Computed values

[DD-r2SCANH] GaAl2BP4 (space group Amm2): computed energy gap = 1.77 eV
[GGA-PBEsol] Ti3Ta3Al2C4 (space group P-3m1): formation enthalpy = -0.75 eV atom⁻¹
[BEEF-vdW] zinc-blende GaN (space group F-43m): volume per atom = 11.9 Å³/atom; vs experiment: GaN (P63mc): volume 11.52 Å³/atom (diffraction)
[rev-vdW-DF2] Cu2HgSiSe4 (space group I-42m, no. 121) (remark: doubtful: the pseudopotential, basis or grid may have caused an error): lowest zone-centre optic mode frequency (negative when imaginary) = -62.90 cm⁻¹